Computed values

InVO$_3$ [P6$_3$/mmc], on the lattice of VGaO3 by PBEsol => magnetization M 0.40 μB per atom
A15 PdV$_3$ by PET-OMat-S (machine-learned potential) => bulk elastic modulus 184 GPa
ordered RbMg$_{0.5}$Hg$_{0.5}$F$_3$ [Fm$\bar{3}$m] by PBEsol (remark: without LO-TO splitting) => maximum zone-center phonon frequency (no LO-TO splitting) 486 1/cm
RuCu2Al3 [P-3m1] by PBEsol+DMFT => highest long-lived on-site d-electron moment in the paramagnetic (PM) phase 0.100 μ_B, largest instantaneous d-shell magnetic moment 1.348 μ_B, quasi-particle mass in units of the bare band mass 1.075
Mn$_2$GeCl$_6$ [C2/m], on the lattice of Mn2GeBr6 by HISS (remark: doubtful) => electron effective mass 0.91 m0
Ti$_6$CuCo$_5$ [Cmmm] by PBEsol => distance from Ti to its farthest first-shell neighbor 2.578 angstrom
InPt$_3$Sc$_4$ [R$\bar{3}$m] by r²SCAN => density ρ 9.726 g/cc, average distance from each atom to its closest neighbor 2.807 angstrom, lattice parameter a 4.729 angstrom, unit-cell edge length c 23.27 angstrom, average distance from the Pt site to its first coordination shell 3.043 angstrom
InNi$_4$Pd [P$\bar{6}$m2] by PBEsol => volume per atom 12.8 A^3/atom
BaLi$_2$SiSTeSe$_2$ [Cm] by AM05 => calculated VBM–CBM gap 1.76 eV
AlGeTaO6 [P42nm] by evGW@r2SCAN => calculated VBM–CBM gap 4.57 eV
epsilon-iron monosilicide [P2$_1$3] by HISS => calculated VBM–CBM gap 1.98 eV; vs measured: band gap 0.04 eV (approximate, correlated semiconductor, low-temperature gap)
ordered CoS$_{0.25}$Se$_{0.75}$ [Pmn2$_1$] by LDA => E$_{form}$ -0.25 eV atom⁻¹
Cs4AsI [P4/mmm], P2/m order with 67% unlike pairs by PBEsol => configurational energy (R$\bar{3}$m ordering taken as zero) -12.23 meV per atom
wurtzite magnesium telluride, -4.5% uniaxial strain along [11-20] by PET-OMat-S+D3(BJ) (machine-learned potential) => E(ε) − E(0) 7.343 meV per atom, σ$_{uniaxial}$ (tensile > 0) -1.605 GPa
AgAuSnO2 [C2/c], on the lattice of AgAuPbO2 by PBEsol => Debye temperature from elastic wave velocities 175.3 K
MoV$_2$O$_8$ [C2/m], at 6 GPa by r²SCAN => lattice parameter a 19.00 angstrom, lattice parameter b 3.679 angstrom, unit-cell edge length c 3.801 angstrom, density ρ 4.073 g/cc, average distance from each atom to its closest neighbor 1.750 angstrom, shortest center-to-vertex distance in the Mo coordination polyhedron 1.840 angstrom
NiCu4Ag2In2 [C2/m] by PET-OMat-S (machine-learned potential) => G$_{Hill}$ 25.46 GPa, Young's modulus (Voigt–Reuss–Hill average) 70.75 GPa, ν$_H$ 0.389, aggregate compressional wave velocity V$_P$ 3.898 km/s, speed of sound (shear waves, polycrystal) 1.660 km/s, Debye temperature from elastic wave velocities 225.8 K
Ag$_8$Nb [I4/mmm] by r²SCAN => elastic stiffness coefficient c$_{33}$ 128.2 GPa, elastic stiffness coefficient c$_{44}$ 53.79 GPa, ν$_H$ 0.394, aggregate compressional wave velocity V$_P$ 3.773 km/s, speed of sound (shear waves, polycrystal) 1.581 km/s, Debye temperature from elastic wave velocities 205.3 K
Cd$_2$SeO [P$\bar{4}$m2] by r2SCAN+D3(BJ) (remark: doubtful) => directionally averaged hole effective mass (harmonic mean) 1.054 m0
BaMoCl6 [R-3] by PBEsol => density of states within about 0.2 eV of the Fermi energy 0.726 states/eV per atom, near-E$_F$ spin polarization 100 %, highest spin magnetic moment among all atomic sites 1.616 μ_B
Ba2AlSnP [P21/m] by SevenNet-0 (machine-learned potential) => E$_{form}$ -0.83 eV atom⁻¹
CaV2O2F8 [C2/m], at 1 GPa by HSE06 => calculated smallest valence-to-conduction band gap at the same k-point 5.060 eV
GeWS$_2$Se$_2$ [P$\bar{3}$m1] by LDA => volume per atom 18.8 A^3/atom
monoclinic calcium carbide-II by PET-OMat-S (machine-learned potential) => bulk elastic modulus 51 GPa; vs measured: CaC2 (CaC2-I, tetragonal, I4/mmm): bulk modulus 62 GPa (powder, in situ high-pressure XRD)
NbMo2Te6 [C2/m] by r²SCAN => density of states within about 0.2 eV of the Fermi energy 0.304 states/eV per atom
VNiCo$_4$S$_8$ [R3m], +3% biaxial strain in the (0001) plane by PBEsol+DMFT => highest long-lived on-site d-electron moment in the paramagnetic (PM) phase 1.669 μ_B, largest instantaneous d-shell magnetic moment 1.972 μ_B
HgKTe [C2/m] by HSE06@PBE => calculated smallest valence-to-conduction band gap at the same k-point 1.088 eV
Pt$_3$Ge [I4/mcm], at 6 GPa by r²SCAN (remark: doubtful: the average over energy may be far from the value at the Fermi level itself, and can even change the other way) => density of states within about 0.2 eV of the Fermi energy 0.229 states/eV per atom
SrPdBr6 [R-3], +2% uniaxial strain along [1-100] by r²SCAN => volume per atom 30.9 A^3/atom
Al$_2$NiFe [P4/mmm] by PBEsol (remark: doubtful: differences from other cells or methods may come from unequal k-meshes, smearings or other settings; without LO-TO splitting) => maximum zone-center phonon frequency (no LO-TO splitting) 393 1/cm
CuLiSO$_4$ [I$\bar{4}$] by MACE-MPA-0 (machine-learned potential) => bulk elastic modulus 46 GPa
ZnAl$_3$Au$_2$ [Pn$\bar{3}$m] by MACE-MPA-0 (machine-learned potential) => bulk elastic modulus 94 GPa